crystal  symmetry  case  theory  remark  result  measured
ordered Zn0.5Cd0.5Se  P3m1  4 + 4 superlattice  PET-OMAD-S+D3(BJ) (machine-learned potential)  -  directionally averaged lattice thermal conductivity κL at 300 K 2.749 W/m·K; in-plane (⊥ c) lattice thermal conductivity at 300 K 3.062 W/m·K; c-axis lattice thermal conductivity at 300 K 2.123 W/m·K; Tr(κL)/3 at 300 K with zero isotopic mass variance 2.804 W/m·K  -
ordered Mg0.5Zn0.5S0.5Se0.5  Pmm2  at 1 GPa  DFT (r2SCAN)  -  directionally averaged lattice thermal conductivity κL at 300 K 16.07 W/m·K; Tr(κL)/3 at 300 K with zero isotopic mass variance 17.05 W/m·K  -
ordered AlP0.8As0.2  I-4m2  at 3 GPa  PET-OMat-S (machine-learned potential)  -  directionally averaged lattice thermal conductivity κL at 300 K 42.45 W/m·K; in-plane (⊥ c) lattice thermal conductivity at 300 K 50.00 W/m·K; Tr(κL)/3 at 300 K with zero isotopic mass variance 42.45 W/m·K  -
Ca3NSb  Pm-3m  at 3 GPa  PET-OMAD-S+D3(BJ) (machine-learned potential)  -  directionally averaged lattice thermal conductivity κL at 300 K 8.097 W/m·K; Tr(κL)/3 at 300 K with zero isotopic mass variance 8.280 W/m·K  -
MgZn3S3Se  P3m1  -  PET-OMAD-S (machine-learned potential)  -  directionally averaged lattice thermal conductivity κL at 300 K 12.12 W/m·K; in-plane (⊥ c) lattice thermal conductivity at 300 K 13.68 W/m·K; c-axis lattice thermal conductivity at 300 K 8.979 W/m·K; Tr(κL)/3 at 300 K with zero isotopic mass variance 12.58 W/m·K  -
zinc-blende indium antimonide  F-43m  +3% biaxial strain in the (111) plane  PET-OMat-S (machine-learned potential)  -  directionally averaged lattice thermal conductivity κL at 300 K 9.308 W/m·K; in-plane (⊥ c) lattice thermal conductivity at 300 K 9.520 W/m·K; c-axis lattice thermal conductivity at 300 K 8.883 W/m·K; Tr(κL)/3 at 300 K with zero isotopic mass variance 9.346 W/m·K  InSb (F-43m): thermal conductivity = 18 W/(m K) (1e+17 carriers per cm³, 273 K, n-type); unstrained InSb (F-43m): thermal conductivity = 0.166 W/(cm K) (300 K, lattice part); unstrained InSb (cubic, F-43m): thermal conductivity = 0.17 W/(cm K) (300 K)
Na2RhO2F  P-3m1  -  DFT (r2SCAN)  -  directionally averaged lattice thermal conductivity κL at 300 K 20.19 W/m·K; in-plane (⊥ c) lattice thermal conductivity at 300 K 27.23 W/m·K; c-axis lattice thermal conductivity at 300 K 6.105 W/m·K; Tr(κL)/3 at 300 K with zero isotopic mass variance 20.21 W/m·K  -
Zn2GaAl3O8  R-3m  +2.4% biaxial strain in the (0001) plane  PET-MAD-S 1.6 (machine-learned potential)  -  directionally averaged lattice thermal conductivity κL at 300 K 17.23 W/m·K; in-plane (⊥ c) lattice thermal conductivity at 300 K 16.10 W/m·K; c-axis lattice thermal conductivity at 300 K 19.50 W/m·K; Tr(κL)/3 at 300 K with zero isotopic mass variance 17.65 W/m·K  -
zinc-blende ZnO  -  -  DFT (r2SCAN)  -  directionally averaged lattice thermal conductivity κL at 300 K 55.36 W/m·K; Tr(κL)/3 at 300 K with zero isotopic mass variance 62.14 W/m·K  ZnO (wurtzite, P63mc): thermal conductivity = 0.54 W/(cm K) (300 K)
ordered Hg0.25Zn0.75S  P-43m  -  PET-OMat-S (machine-learned potential)  -  directionally averaged lattice thermal conductivity κL at 300 K 4.460 W/m·K; Tr(κL)/3 at 300 K with zero isotopic mass variance 4.593 W/m·K  -
zinc-blende cadmium sulfide  -  -  PET-OMAD-S+D3(BJ) (machine-learned potential)  -  directionally averaged lattice thermal conductivity κL at 300 K 13.11 W/m·K; Tr(κL)/3 at 300 K with zero isotopic mass variance 13.77 W/m·K  CdS (hexagonal, P63mc): thermal conductivity = 15.9 W/(m K) (single crystal, 298 K)
WZ gallium arsenide  -  -1.5% biaxial strain in the (11-20) plane  DFT (r2SCAN)  doubtful: two programs disagree under PBEsol  directionally averaged lattice thermal conductivity κL at 300 K 41.06 W/m·K; c-axis lattice thermal conductivity at 300 K 41.34 W/m·K; Tr(κL)/3 at 300 K with zero isotopic mass variance 41.97 W/m·K  GaAs (phase not stated): thermal conductivity = 45 W/(m K) (undoped, lattice thermal conductivity); unstrained GaAs (F-43m): thermal conductivity = 46 W/(m K) (typical value)
ordered Cd0.4Hg0.2Zn0.4Te  R3m  -  DFT (r2SCAN)  doubtful  directionally averaged lattice thermal conductivity κL at 300 K 2.063 W/m·K; c-axis lattice thermal conductivity at 300 K 1.274 W/m·K; Tr(κL)/3 at 300 K with zero isotopic mass variance 2.091 W/m·K  -
GeSi2  I41/amd  -1% uniaxial strain along [100]  PET-OMat-S (machine-learned potential)  -  directionally averaged lattice thermal conductivity κL at 300 K 61.92 W/m·K; in-plane (⊥ c) lattice thermal conductivity at 300 K 71.62 W/m·K; c-axis lattice thermal conductivity at 300 K 42.52 W/m·K; Tr(κL)/3 at 300 K with zero isotopic mass variance 71.52 W/m·K  -
CaF2 (calcium fluoride)  Fm-3m  -  PET-MAD-S 1.6 (machine-learned potential)  -  directionally averaged lattice thermal conductivity κL at 300 K 8.657 W/m·K; Tr(κL)/3 at 300 K with zero isotopic mass variance 8.695 W/m·K  thermal conductivity = 9.2 W/(m K) (295 K)
ordered MgSe0.5Te0.5  R-3m  at 4 GPa  DFT (r2SCAN)  doubtful  directionally averaged lattice thermal conductivity κL at 300 K 4.931 W/m·K; in-plane (⊥ c) lattice thermal conductivity at 300 K 4.767 W/m·K; c-axis lattice thermal conductivity at 300 K 5.260 W/m·K; Tr(κL)/3 at 300 K with zero isotopic mass variance 5.045 W/m·K  -
RbNaS  P4/nmm  -1% uniaxial strain along [001]  PET-MAD-S 1.6 (machine-learned potential)  -  directionally averaged lattice thermal conductivity κL at 300 K 1.885 W/m·K; in-plane (⊥ c) lattice thermal conductivity at 300 K 2.088 W/m·K; c-axis lattice thermal conductivity at 300 K 1.476 W/m·K; Tr(κL)/3 at 300 K with zero isotopic mass variance 1.890 W/m·K  -
Cu3SbSe4  P-43m  -  DFT (PBEsol)  doubtful; metallic, and in good metals electrons carry most of the heat; the lattice part leaves out scattering by electrons, so may be too high  directionally averaged lattice thermal conductivity κL at 300 K 4.432 W/m·K; Tr(κL)/3 at 300 K with zero isotopic mass variance 4.466 W/m·K  Cu3SbSe4 (stannite type, I-42m): thermal conductivity = 3 W/(m K) (298 K)
ordered Al0.5Ga0.5P  P-4m2  3 + 3 superlattice  DFT (r2SCAN)  -  directionally averaged lattice thermal conductivity κL at 300 K 44.81 W/m·K; in-plane (⊥ c) lattice thermal conductivity at 300 K 51.60 W/m·K; c-axis lattice thermal conductivity at 300 K 31.22 W/m·K; Tr(κL)/3 at 300 K with zero isotopic mass variance 46.16 W/m·K  -
ordered GaP0.5Sb0.5  I-42d  -  PET-MAD-S 1.6 (machine-learned potential)  -  directionally averaged lattice thermal conductivity κL at 300 K 25.45 W/m·K; in-plane (⊥ c) lattice thermal conductivity at 300 K 26.63 W/m·K; c-axis lattice thermal conductivity at 300 K 23.11 W/m·K; Tr(κL)/3 at 300 K with zero isotopic mass variance 26.41 W/m·K  -
Mg4ZnO5  Immm  -3% biaxial strain in the (010) plane  PET-OMat-S (machine-learned potential)  -  directionally averaged lattice thermal conductivity κL at 300 K 15.93 W/m·K; Tr(κL)/3 at 300 K with zero isotopic mass variance 16.55 W/m·K  -
ordered ZnS0.5Se0.5  P3m1  -  PET-MAD-S 1.6+D3(BJ) (machine-learned potential)  -  directionally averaged lattice thermal conductivity κL at 300 K 19.32 W/m·K; in-plane (⊥ c) lattice thermal conductivity at 300 K 20.67 W/m·K; c-axis lattice thermal conductivity at 300 K 16.61 W/m·K; Tr(κL)/3 at 300 K with zero isotopic mass variance 20.28 W/m·K  -
ordered Mg0.5Cd0.5S  R3m  +1% uniaxial strain along [0001]  PET-OMat-S+D3(BJ) (machine-learned potential)  -  directionally averaged lattice thermal conductivity κL at 300 K 11.28 W/m·K; in-plane (⊥ c) lattice thermal conductivity at 300 K 12.59 W/m·K; c-axis lattice thermal conductivity at 300 K 8.656 W/m·K; Tr(κL)/3 at 300 K with zero isotopic mass variance 11.66 W/m·K  -
Al6P5As  P-4m2  +0.8% uniaxial strain along [001]  PET-MAD-S 1.6 (machine-learned potential)  -  directionally averaged lattice thermal conductivity κL at 300 K 55.79 W/m·K; in-plane (⊥ c) lattice thermal conductivity at 300 K 65.43 W/m·K; c-axis lattice thermal conductivity at 300 K 36.51 W/m·K; Tr(κL)/3 at 300 K with zero isotopic mass variance 55.79 W/m·K  -
ordered Zr0.5Ti0.5O2  C2  +1.5% biaxial strain in the (001) plane  DFT (PBEsol)  doubtful: two programs disagree under PBEsol  directionally averaged lattice thermal conductivity κL at 300 K 5.055 W/m·K; Tr(κL)/3 at 300 K with zero isotopic mass variance 5.074 W/m·K  -
Al5As4Sb  I-4  -0.8% uniaxial strain along [001]  PET-MAD-S 1.6 (machine-learned potential)  -  directionally averaged lattice thermal conductivity κL at 300 K 39.95 W/m·K; in-plane (⊥ c) lattice thermal conductivity at 300 K 40.67 W/m·K; c-axis lattice thermal conductivity at 300 K 38.52 W/m·K; Tr(κL)/3 at 300 K with zero isotopic mass variance 40.43 W/m·K  -
ordered Mg0.5Zn0.5O  P4/nmm  2 + 2 superlattice  PET-OMat-S (machine-learned potential)  -  directionally averaged lattice thermal conductivity κL at 300 K 8.378 W/m·K; in-plane (⊥ c) lattice thermal conductivity at 300 K 8.998 W/m·K; c-axis lattice thermal conductivity at 300 K 7.139 W/m·K; Tr(κL)/3 at 300 K with zero isotopic mass variance 8.501 W/m·K  -
GaAlO3  R32  -  PET-OMAD-S (machine-learned potential)  -  directionally averaged lattice thermal conductivity κL at 300 K 13.73 W/m·K; in-plane (⊥ c) lattice thermal conductivity at 300 K 13.32 W/m·K; c-axis lattice thermal conductivity at 300 K 14.56 W/m·K; Tr(κL)/3 at 300 K with zero isotopic mass variance 13.83 W/m·K  -
GaAl4N5  Imm2  -0.5% uniaxial strain along [100]  PET-OMAD-S (machine-learned potential)  -  directionally averaged lattice thermal conductivity κL at 300 K 101.3 W/m·K; Tr(κL)/3 at 300 K with zero isotopic mass variance 104.7 W/m·K  -
fergusonite lanthanum niobate  -  -  PET-OMat-S (machine-learned potential)  doubtful  directionally averaged lattice thermal conductivity κL at 300 K 3.108 W/m·K; Tr(κL)/3 at 300 K with zero isotopic mass variance 3.109 W/m·K  -
ordered AlAs0.2Sb0.8  Imm2  at 2 GPa  PET-MAD-S 1.6 (machine-learned potential)  -  directionally averaged lattice thermal conductivity κL at 300 K 26.86 W/m·K; Tr(κL)/3 at 300 K with zero isotopic mass variance 27.25 W/m·K  -
Li3TaO4 (lithium orthotantalate)  C2/m  -3% biaxial strain in the (001) plane  PET-MAD-S 1.6 (machine-learned potential)  -  directionally averaged lattice thermal conductivity κL at 300 K 10.51 W/m·K; Tr(κL)/3 at 300 K with zero isotopic mass variance 10.57 W/m·K  -